According to BEEF-vdW, RbKAuP in Ama2 has a theoretical E_gap of 1.1 eV. At the rVV10 level, Sn3S5Te in #8 (lattice parameters set to W3S5Te values) shows a theoretical E_gap of 0.0 eV. According to r2SCAN, ordered Mg0.5Zn0.5Se in #115 (+1.5% [100]/[001] shear strain) has a theoretical E_gap of 2.4 eV. In experiments on unstrained TaNO (P21/c), the band gap is 2.4 eV (powder, diffuse reflectance). According to LDA, TaNO in I41md (-1.5% biaxial strain in the (001) plane) has a theoretical E_gap of 1.6 eV. According to r2SCAN, ordered W0.75Mo0.25Se2 in #187 (+2.4% equibiaxial strain in (0001), other strain components zero) has a theoretical E_gap of 0.7 eV. At the HSE06 level, InGa2N2As in #156 (+3.6% equibiaxial strain in (10-10), other strain components zero) shows a theoretical E_gap of 0.0 eV. According to vdW-DF3-opt2, NaZnSeH in #166 ((11-20) plane strained biaxially by -0.75%) has a theoretical E_gap of 2.0 eV. At the SOGGA level, Ba2YO3F in P4/nmm shows a theoretical E_gap of 3.4 eV. At the HSE06 level, Ba2Ca2Zn2BiAs3 in #8 shows a theoretical E_gap of 0.8 eV. At the HSE06+D3(BJ) level, PdPbS4 in #12 shows a theoretical E_gap of 0.4 eV. At the evGW@r2SCAN level, Cd2ZnS2Te in I-4m2 shows a theoretical E_gap of 1.8 eV. Experimentally, WSSe (R3m) has an optical gap of 1.77 eV (film, 1 layer, 295 K, micro-photoluminescence peak). At the r2SCAN+D3(BJ) level, WSSe in R3m shows a theoretical E_gap of 1.1 eV. When unstrained MgTe (β, wurtzite, P63mc) is measured, the band gap is 3.49 eV (direct). According to B1WC, wurtzite MgTe (+3% equibiaxial strain in (0001), other strain components zero) has a theoretical E_gap of 3.0 eV. At the r2SCAN level, SnPb3Ge8 in #8 shows a theoretical E_gap of 0.0 eV. According to TASK, RbSr2O6I in #148 has a theoretical E_gap of 4.2 eV. At the HSE06 level, Fr2Ga2P2O in #12 shows a theoretical E_gap of 1.8 eV. At the HSE06 level, Mn2N in #194 ((0001) plane strained biaxially by +3.6%) shows a theoretical E_gap of 0.0 eV. At the PBEsol level, BaCd2O3 in #164 (lattice parameters set to SrCd2O3 values) shows a theoretical E_gap of 1.0 eV. According to M06, half-Heusler YPdSb has a theoretical E_gap of 1.1 eV. At the HSE12s level, LuIr in #194 (uniaxial strain ε = -1.2% along [0001]) shows a theoretical E_gap of 0.0 eV. According to MS-B86bl, CsLiMnTe2 in #119 ((001) plane strained biaxially by -1.6%) (remark: not the ground state) has a theoretical E_gap of 1.3 eV. As measured, NbN (δ, cubic, Fm-3m) has a band gap of 0 eV (a metal, no gap). At the HSE06 level, delta′-NbN in P63/mmc shows a theoretical E_gap of 0.0 eV. According to HSE06, Li2HgSnSSe3 in Cm has a theoretical E_gap of 1.9 eV. At the HSE06 level, AlBN2 in #31 ((001) plane strained biaxially by -0.5%) shows a theoretical E_gap of 5.7 eV.